Computed values

Formula	Symmetry	Case	Functional	Cell volume per atom [Å3/atom]	experiment
InGaSb2	P3m1	-	revPBE	34	-
Al2InGaO6	R3, no. 146	under 4 GPa pressure	PBEsol	10	-
Y3TaO7	C222_1, no. 20	-2% strain applied along the [010] axis	CHGNet 0.3.0 (machine-learned potential)	14	unstrained Y3TaO7 (C2221): volume = 13.17 Å³/atom (diffraction)
PbSbAsO6	P-31c	-	LDA	13	-
LaAl4	I4/mmm, no. 139	-	PET-OMat-S (machine-learned potential)	21	-
YBO3	Pnma, no. 62	under 3 GPa pressure	PBEsol	10	YBO3 (Cmcm) at ambient pressure: volume = 10.89 Å³/atom (diffraction)
Li4MoO4	I4/m	-	PBE	11	-
MnZnS2	Cm, no. 8	biaxial ε_∥ = -2%, (010) plane	PBEsol	19	-
VFeNiSi	I-4m2, no. 119	under 12 GPa pressure	PBE	11	-
Li2NiCuO4	Imma, no. 74	-	PBEsol	9	-
GaAl3P4	Cm, no. 8	-	AM05	21	-
Ga3AlSb4	P3m1, no. 156	-	PBE+D3	30	-